Calculated properties

Compound  Space group  System  Theory  Result  observed
SrMnCl₄  P2/m  -  r2SCAN+rVV10  bulk modulus 19 GPa  -
Ca2NiN2  C2/m  -0.5% uniaxial strain along [010]  PET-OMAD-S (machine-learned potential)  volume 15 A^3/atom  unstrained Ca2NiN2 (I4/mmm): volume = 15.56 Å³/atom (297 K, diffraction)